Computed values

| Crystal | Space group | Case | observed | Functional | Remark | Result |
|---|---|---|---|---|---|---|
| orthorhombic NiCo5ZrGe6 | Cmm2 | - | - | DFT-PBEsol | - | average volume per atom 12.9 Å3/atom |
| Sr2AgAl | P21/m | - | - | WC | - | average volume per atom 31.3 Å3/atom |
| Nb3Rh | Cmcm | - | - | DFT (r2SCAN) | - | formation enthalpy -0.24 eV/atom |
| tetragonal Au2UB2C | I4/mmm | - | - | DFT-PBEsol | - | net magnetization 0.00 μ_B/atom |
| NiVO4 | P2/c | -2.25% uniaxial strain along [010] | - | DFT-PBEsol | - | electronic density of states near the Fermi level (within about 0.4 eV) 0.434 states/eV per atom; DOS spin polarization near EF 32.07 %; largest local magnetic moment (spin contribution) 0.576 μB; strain-induced change in total energy 3.493 meV atom⁻¹; tension-positive uniaxial stress -5.376 GPa |
| tetragonal AlCdPt6 | P4/mmm | - | - | DFT-PBEsol | without LO-TO splitting | maximum zone-center phonon frequency (no LO-TO splitting) 254 cm-1 |
| orthorhombic Zn2Au3Cu3Ba8 | Fmm2 | 100% unlike-species pairs, Fmm2 ordering | - | DFT-PBEsol | - | formation enthalpy -0.29 eV/atom |
| cubic Fe2CuSi | Fm-3m | - | - | DFT (LDA) | - | electronic density of states near the Fermi level (within about 0.2 eV) 0.995 states/eV per atom; mean Fermi speed 2.590 10⁵ m/s; DOS spin polarization near EF -54.15 %; largest local magnetic moment (spin contribution) 1.023 μB |
| Co3CuAl2 | Cm | - | - | DFT-PBEsol | - | density 7.103 g cm⁻³; mean distance to the closest neighbouring atom 2.403 Å; lattice constant a 9.130 Å; b-axis length 2.869 Å; lattice parameter c 5.449 Å; ∠(a, c) of the conventional cell 105.4 degrees |
| rhombohedral Al2ZnSe4 | R-3m | - | Al2ZnSe4 (I-4): band gap = 3.52 eV (at 13 K, by optical spectroscopy, on a single crystal) | evGW@r²SCAN | - | computed energy gap 2.38 eV |
| monoclinic ordered Hf0.5Ti0.5Se2 | C2 | - | - | PBEsol+DMFT | doubtful: the cells may differ in a second way, such as a distortion that only some of them made, so their differences needn't come from the stated change | computed energy gap 0.00 eV |
| monoclinic AlGa7As2Sb6 | Pm | biaxially strained by +1.6% in the (001) plane | - | PET-OMAD-S+D3(BJ) (machine-learned potential) | - | strain-induced change in total energy 3.133 meV atom⁻¹; avg. in-plane stress (+ = tension) 1.177 GPa |
| rhombohedral Cu4Fe3 | R3 | under biaxial strain of +4.5% in the (10-10) plane, other dimensions fixed | - | EAM (force field) | - | strain-induced change in total energy 37.68 meV atom⁻¹; avg. in-plane stress (+ = tension) 9.835 GPa |
| tetragonal InPt5Ge | P4/mmm | - | - | DFT-PBEsol | - | bulk elastic modulus 218 GPa |
| triclinic C12H24N2Te2 | P-1 | - | - | r²SCAN+D3(BJ) | - | formation enthalpy -0.12 eV/atom |
| monoclinic Mg4CdSe3Te2 | Cm | - | - | DFT-PBEsol | - | Debye temperature from elastic constants 201.4 K; harmonic average of the effective mass of holes over crystal directions 0.562 m_e |